We ran BLYP on Ba2SmInTe5 in #36 and found that its formation energy per atom is -1.4 eV atom⁻¹.

We ran r2SCAN+D3 on layered LiCoO2 in R-3m and found that its formation energy per atom is -1.8 eV atom⁻¹. In the lab, it shows a formation enthalpy of -679.6 kJ/mol (powder, 300 K).

We ran r2SCAN0 on La2S3 in Pnma and found that its formation energy per atom is -2.7 eV atom⁻¹. In the lab, La2S3 (Pnma) shows a formation enthalpy of -1287 kJ/mol (orthorhombic).

We ran rev-vdW-DF2 on FeB-type MnB in Pnma and found that its formation energy per atom is -0.5 eV atom⁻¹. Experimentally, MnB (Pnma) has a formation enthalpy of -0.39 eV/atom (298 K).

When P2Se5 in P21/c is calculated with LAK, the formation energy per atom is 0.0 eV atom⁻¹.

When orthorhombic ZnSiN2 is calculated with vdW-DF-cx, the formation energy per atom is -0.9 eV atom⁻¹.

We ran rVV10 on A15 Ti3Ir in #223 and found that its formation energy per atom is -0.6 eV atom⁻¹.

We ran LAK on RbInS2 in #15 and found that its formation energy per atom is -1.2 eV atom⁻¹.

When cubanite (CuFe2S3) is calculated with HSE06, the formation energy per atom is -0.7 eV atom⁻¹.

When full-Heusler Pd2TiSn is calculated with r2SCAN, the formation energy per atom is -0.6 eV atom⁻¹.

We ran AM05 on CeRh3 in Pm-3m and found that its formation energy per atom is -0.6 eV atom⁻¹.

We ran r2SCAN on α-Cs3Sb2Cl9 in #150 and found that its formation energy per atom is -1.6 eV atom⁻¹.

We ran MACE-MPA-0 (a learned potential that was trained on PBE), at its own relaxed structure and not DFT's on L12 ScAl3 in #221 and found that its formation energy per atom is -0.4 eV atom⁻¹. When ScAl3 (Pm-3m) is measured, the formation enthalpy is -174 kJ/mol (L12 ordered cubic, 300 K).

We ran BLYP on K3GdF6 in #14 and found that its formation energy per atom is -3.4 eV atom⁻¹.

When alpha-GeSe is calculated with HSE06+D3 (remark: D3 may have made this false), the formation energy per atom is -0.3 eV atom⁻¹. In the lab, it shows a formation enthalpy of -50.3 kJ/mol (298.15 K, fluorine combustion calorimetry).

We ran optB86b-vdW on fluorite-type LaH2 in #225 and found that its formation energy per atom is -0.7 eV atom⁻¹. When it is measured, the formation enthalpy is -48.3 kcal/mol (298 K).

When beta-BeI2 is calculated with r2SCAN+rVV10, the formation energy per atom is -0.7 eV atom⁻¹. When BeI2 (phase not stated) is measured, the formation enthalpy is -189 kJ/mol, or -0.653 eV/atom (298 K).

We ran r2SCAN0 on Bi2Mo3O12 in #14 and found that its formation energy per atom is -1.8 eV atom⁻¹.

When KY(TeO3)2 in Pnma is calculated with r2SCAN+rVV10, corrected for spin-orbit coupling, the formation energy per atom is -2.1 eV atom⁻¹.

We ran PBE+D3 on sulvanite Cu3NbSe4 and found that its formation energy per atom is -0.4 eV atom⁻¹.

When Cs2ZnGe3Te8 in #19 is calculated with PBE, the formation energy per atom is -0.4 eV atom⁻¹.

We ran BEEF-vdW on pyrite-type PtAs2 and found that its formation energy per atom is -0.4 eV atom⁻¹. Experimentally, it has a formation enthalpy of -175.7 kJ/mol (powder, 298 K, torsion effusion decomposition pressures).

When frohbergite (FeTe2) is calculated with PBE+D3, the formation energy per atom is -0.3 eV atom⁻¹. Experiment gives it a formation enthalpy of -17.2 kcal/mol (298 K).

When luberoite (Pt5Se4) is calculated with PBEsol, the formation energy per atom is -0.3 eV atom⁻¹. In experiments on Pt5Se4 (P21/c), the formation enthalpy is -265.4 kJ/mol (298 K).

When ScNi in #221 is calculated with PBEsol, the formation energy per atom is -0.5 eV atom⁻¹. In experiments on ScNi (Pm-3m), the formation enthalpy is -89.3 kJ/mol (give or take 0.024, by direct synthesis calorimetry).

We ran r2SCAN on P-phase NaNbO3 in #57 and found that its formation energy per atom is -2.8 eV atom⁻¹. In the lab, it shows a formation enthalpy of -1299 kJ/mol (orthorhombic perovskite, powder, 298 K, oxide melt solution calorimetry with thermochemical cycle).

We ran vdW-DF-cx on ZnAs in Pbca and found that its formation energy per atom is -0.1 eV atom⁻¹.

We ran r2SCAN0 on HoN in #225 and found that its formation energy per atom is -2.0 eV atom⁻¹. Experimentally, it has a formation enthalpy of -356 kJ/mol (rock salt).

When L12 Fe3Pt in #221 is calculated with PBE+D3, the formation energy per atom is 0.0 eV atom⁻¹.

We ran optB86b-vdW on cubic TiC and found that its formation energy per atom is -0.9 eV atom⁻¹. As measured, it has a formation enthalpy of -184.5 kJ/mol (298.15 K).

We ran revPBE on Ba2GdNbO6 in I4/m and found that its formation energy per atom is -2.9 eV atom⁻¹.

When FeSb2O4 in P42/mbc is calculated with HSE06, corrected for spin-orbit coupling, the formation energy per atom is -1.4 eV atom⁻¹.